DFT-PBEsol run on HfN2Ti3Zr4 (Fmmm) finished: lowest optical phonon frequency at Γ (imaginary shown as negative) = 64.95 cm^-1
SOGGA run on AgAl2LiSe4 (I-4) finished: second-order elastic constant C44 = 23.58 GPa, Γ-point frequency of the computational cell's topmost phonon branch = 365.4 cm^-1, polycrystalline Poisson's ratio ν (Hill average) = 0.346, longitudinal sound velocity vl (polycrystalline) = 4.093 km s⁻¹, transverse acoustic velocity vT in polycrystalline form = 1.984 km s⁻¹, ΘD (elastic) = 232.7 K
rev-vdW-DF2 run on 4H-tin disulfide (P6_3mc), +2% (0001) biaxial strain finished: strain energy = 7.575 meV/atom, average of the two in-plane principal stresses (tension taken as positive) = 2.620 GPa
r2SCAN+D3(BJ) run on K2LiNaSSe (Pmm2), +1% (100) biaxial strain (remark: without LO-TO splitting) finished: highest optical phonon frequency at Γ = 307 cm^-1
DFT-PBEsol run on In3Al2As3Sb2 (R3m) finished: second-order elastic constant C44 = 23.38 GPa, polycrystalline Poisson's ratio ν (Hill average) = 0.293, Vickers hardness (empirical model) = 3.913 GPa, longitudinal sound velocity vl (polycrystalline) = 4.188 km s⁻¹, transverse acoustic velocity vT in polycrystalline form = 2.266 km s⁻¹, ΘD (elastic) = 246.4 K
r2SCAN+D3(BJ) run on gray selenium (remark: without LO-TO splitting) finished: highest optical phonon frequency at Γ = 234 cm^-1 [measured: highest zone-centre phonon 233 cm⁻¹ (trigonal, vibrational spectroscopy)]
PET-OMAD-S (machine-learned potential) run on Zn4SSe2Te (I-42m), -2% uniaxial strain along [001] finished: atomic volume = 23 Å³ per atom
MACE-MPA-0 (machine-learned potential) run on HfNi2P2 (I4/mmm) finished: lowest optical phonon frequency at Γ (imaginary shown as negative) = 81.44 cm^-1
r2SCAN+D3(BJ) run on HfPtSe3Te (P3m1), +1.5% (0001) biaxial strain (remark: without LO-TO splitting) finished: highest optical phonon frequency at Γ = 212 cm^-1
HISS run on cubic copper nitride, +1.5% (001) biaxial strain finished: atomic volume = 14 Å³ per atom [measured: unstrained Cu3N (Pm-3m): volume 13.87 Å³/atom (diffraction)]
DFT-HSE06 run on CoI6Sr2 (C2/m) finished: largest local spin magnetic moment μ_spin = 2.675 μB
TM run on RhSn2 (I4/mcm), +1% (001) biaxial strain finished: atomic volume = 20 Å³ per atom [measured: unstrained RhSn2 (I4/mcm): volume 19.37 Å³/atom (diffraction)]
DFT-PBEsol run on BaBi2Al2O7 (R32), +1.5% biaxial strain in the (0001) plane finished: strain energy = 3.288 meV/atom, average of the two in-plane principal stresses (tension taken as positive) = 1.980 GPa
LDA (VWN) run on MnTeF (P3m1) (remark: not the ground state) finished: calculated bandgap energy = 0.0 eV
DFT-HSE06 run on LaWN3 (Pm) (remark: doubtful) finished: calculated minimum direct energy gap = 1.377 eV [measured: LaWN3 (R3c): smallest direct gap 2.2 eV (powder)]
DFT (LDA) run on F4LiRh (Cmmm) finished: atomic volume = 10 Å³ per atom